## TiVC2 in R-3m
r²SCAN results
resistivity at 300 K: 27.6 μΩ cm

## AlV2N in P6_3/mmc, hexagonal
PBEsol results
energy of formation: -0.90 eV per atom

## Fe4Zr3Si4 in Immm, orthorhombic
r²SCAN results
width of the hyperbolic range of photon energy: 0.00 eV
chroma C*: 3
lightness L*: 76
redness a*: 0.00
yellowness b*: 3.3
least plasma energy over polarisations: 1.38 eV

## SmOCl in P4/nmm
r²SCAN results
remark: 4f moments left out
net moment: 0.00 μB per atom

## n = 2 Ruddlesden–Popper Ti2Sr3O7
HSE06 results
remark: without LO-TO splitting
top optical phonon: 699 cm⁻¹

## SbTeI in C2/m
r²SCAN+rVV10 results
energy of formation: -0.26 eV per atom
measured: formation enthalpy -55.9 kJ/mol (at 298 K, by electromotive force measurements)

## CdMg2Se3 in Cc, monoclinic
r²SCAN+rVV10 results
net moment: 0.00 μB per atom

## PdSn2 in I41/acd
r²SCAN+rVV10 results
plasma frequency along a: 5.47 eV
plasma frequency along b: 5.47 eV
plasma frequency along c: 3.76 eV
highest plasma frequency of any direction: 5.47 eV

## HfCa4O6 in R-3c, rhombohedral
r²SCAN results
density: 4.82 g/cm³
energy above competing phases: 130 meV/atom
cohesive energy: 6.17 eV/atom

## Zr3Y4O12 in P-1, triclinic
r²SCAN0 results
volume: 13.1 Å³ per atom

## Cu3Pd4La2 (151) in Cmce, orthorhombic
r²SCAN results
work function: 3.53 eV

## HfZnAl in Imma
r²SCAN results
density: 9.07 g/cm³
energy above competing phases: -6 meV/atom
cohesive energy: 4.24 eV/atom
states at Fermi level: 0.51 per eV per atom